DFT results

Formula; Symmetry; System; Method; Remark; Result; measured
tetragonal Ba2S3 (barium sulfide); I4_1md; -; GW (G0W0@PBE); -; calculated energy gap 2.95 eV; -
trigonal B4PAsSb2; P3m1; -; DFT (PBE); -; harmonic average of the effective mass of holes over crystal directions 0.318 mₑ; -
2H-BaMnO3; P6_3/mmc; -1% biaxial strain in the (10-10) plane; SevenNet-0 (machine-learned potential); not the ground state; "total energy per atom referenced to zero strain 1.514 meV per atom; ⟨σ∥⟩ (tension positive) -1.698 GPa"; -
AlBP2; P-4m2; -; MACE-MPA-0 (machine-learned potential); -; "modulus of rigidity (Hill average) 41.82 GPa; Hill Young's modulus EH 106.8 GPa; elastic stiffness constant C11 127.6 GPa; elastic stiffness constant C12 30.77 GPa; elastic stiffness constant C13 64.87 GPa; elastic stiffness constant C33 165.6 GPa"; -
Hf8C5; R-3m; -; rev-vdW-DF2; doubtful: it includes the strain energy of another functional's geometry; formation energy -0.85 eV atom⁻¹; -
alpha-Si3N4; P31c; -1.5% biaxial strain in the (0001) plane; DFT (PBE); -; calculated energy gap 4.93 eV; unstrained Si3N4 (P31c): optical gap 5.6 eV (powder, diffuse reflectance edge)
tetragonal TiSnSi2O8; P-4m2; -; rigid-ion Morse (force field); -; lowest ω_opt(Γ) (< 0 if imaginary) 12.83 cm⁻¹; -
cubic Y-Sn compound YSn3; Pm-3m; -; DFT-LDA; -; "modulus of rigidity (Hill average) 22.84 GPa; Hill Young's modulus EH 61.83 GPa; elastic stiffness constant C11 86.85 GPa; elastic stiffness constant C12 62.11 GPa; elastic stiffness constant C44 34.41 GPa; ν_VRH 0.353"; -
Ga3Sb2As; Imm2; -; PBE+D3(BJ); doubtful; Debye temperature (elastic) 274.1 K; -
orthorhombic Ba3Ti2SnO9 (barium titanium tin oxide); Pmm2; +4.5% uniaxial strain along [010], other dimensions held; MACE-MPA-0 (machine-learned potential); -; "total energy per atom referenced to zero strain 18.98 meV per atom; uniaxial tensile stress (negative in compression) 9.004 GPa"; -
ScInSnSiO7; P1; -; MS2; -; calculated min. direct gap 3.257 eV; -
rhombohedral HfCrCN; R3m; on the lattice of HfWCN; rev-vdW-DF2; -; "density of states within about 0.2 eV of the Fermi energy 0.470 states/eV per atom; avg. Fermi velocity vF 2.861 10⁵ m/s; spin polarisation of the electronic states near the Fermi level 57.22 %; largest on-site spin moment 2.515 μ_B"; -
orthorhombic BaI2; -; +2.25% uniaxial strain along [100]; PBE0; -; calculated energy gap 5.11 eV; -
B-Nb2O5; C2/c; -0.8% uniaxial strain along [010]; DFT (PBEsol); -; electron effective mass m* 1.20 mₑ; Nb2O5 (α): electron mass 4 m_e (oxygen-deficient, n-type, Seebeck effect)
Mg5Zn3S8; R3m; -; DFT (PBEsol); -; formation energy -1.14 eV atom⁻¹; -
tetragonal Mg4PbP2Bi2; P4/mmm; -; r2SCAN+D3(BJ); doubtful: it includes the strain energy of another functional's geometry; formation energy -0.25 eV atom⁻¹; -